Q: What does PET-OMAD-S (machine-learned potential) give for B1 TiC?
A: The cell volume per atom is 9.9 Å3/atom.
Measurements on it find a volume of 10.13 Å³/atom (diffraction).

Q: What does PBE give for L12 HfAl3 [Pm-3m]?
A: The cell volume per atom is 17.2 Å3/atom.

Q: What does MACE-MPA-0 (machine-learned potential) give for L10 IrNb?
A: The cell volume per atom is 16.2 Å3/atom.
In the lab, it shows a volume of 15.68 Å³/atom (diffraction).

Task: estimate the PET-MAD-S 1.6+D3(BJ) (machine-learned potential) result for ZnLiPS4 [I-4] (pressure: 3 GPa).
Answer: cell volume per atom 19.3 Å3/atom
When ZnLiPS4 (I-4) at ambient pressure is measured, the volume is 20.96 Å³/atom (diffraction).